First-principles data

| Formula | Space group | System | Method | Remark | Result | experimental value |
|---|---|---|---|---|---|---|
| intermetallic SrMgAg | P4/nmm | on the lattice of SrMgZn | LDA | - | density of states N(E) averaged over approximately E_F ± 0.2 eV 0.631 states/eV per atom | - |
| HfTaAlC | P-6m2 | - | MACE-MPA-0 (machine-learned potential) | - | bulk modulus B_0 161 GPa | - |
| rock salt gallium nitride | Fm-3m | +3% biaxial strain in the (110) plane | LDA | without LO-TO splitting | maximum zone-center phonon frequency (no LO-TO splitting) 223 cm-1 | unstrained GaN (F-43m): highest zone-centre phonon = 552 cm⁻¹ |
| hcp indium | P63/mmc | - | vdW-DF-C09 | - | (ρλ)_c 6.673 10⁻¹⁶ Ω m²; relative total energy (I4/mmm phase taken as zero) 9.87 meV/atom | - |
| intermetallic Sr2Zn | I4/mcm | - | OFR2 | - | density of states N(E) averaged over approximately E_F ± 0.2 eV 1.041 states/eV per atom | - |
| ordered ZnSn0.5Si0.5O3 | R3 | - | r²SCAN | - | lowest zone-center optical phonon frequency (negative if imaginary) 111.1 cm-1; average ε_∞ 4.037; direction-averaged n(0) 2.009; birefringence Δn (n_e − n_o) -0.033 | - |
| GeSi4Sn | Imm2 | - | r²SCAN | - | lowest zone-center optical phonon frequency (negative if imaginary) 82.08 cm-1; isotropic average of the lattice thermal conductivity tensor at room temperature 54.81 W/m·K; orientation-averaged phonon thermal conductivity at room temperature for isotopically pure material 62.61 W/m·K | - |
| intermetallic LaAg3Zn2 | P6/mmm | - | PBEsol | - | elastic modulus C33 143.0 GPa; elastic modulus C44 39.63 GPa; ħω_p (directional average) 4.652 eV; basal-plane Drude plasma energy ħω_p 3.655 eV; ħω_p,c 6.180 eV; mean ρ_0 × λ over crystal directions 13.02 10⁻¹⁶ Ω m² | - |
| La3Y2LuSb3Bi3 | Cm | - | r2SCAN+rVV10 | - | formation enthalpy -1.3 eV atom⁻¹ | - |
| B2NP | P-4m2 | - | PBEsol | - | m_h* (harmonic average over directions) 0.297 m0; polycrystalline shear modulus in the Voigt-Reuss-Hill approximation 211.6 GPa; Hill-averaged Young's modulus 489.5 GPa; elastic modulus C11 522.8 GPa; elastic modulus C12 54.67 GPa | - |
| intermetallic Pd5Al3 | Cmmm | - | LDA | - | density of states N(E) averaged over approximately E_F ± 0.2 eV 0.336 states/eV per atom | - |
| manganese germanide Mn3Ge | Fm-3m | - | HSE06 | - | lowest zone-center optical phonon frequency (negative if imaginary) 139.8 cm-1 | - |
| zirconium indium nitride Zr2InN | R3m | - | AM05 | doubtful: it includes the strain energy of another functional's geometry | formation enthalpy -1.3 eV atom⁻¹ | - |
| Hg2SSeSnTe | P21 | at 3 GPa | HSE06 | - | calculated band-gap energy 0.0 eV | - |
| Cu2S2SiTe | Imm2 | - | PBEsol | - | highest zone-center phonon frequency of the computed cell 515.0 cm-1 | - |
| B2GeMgN4 | I-42m | - | HISS | - | calculated band-gap energy 5.2 eV | - |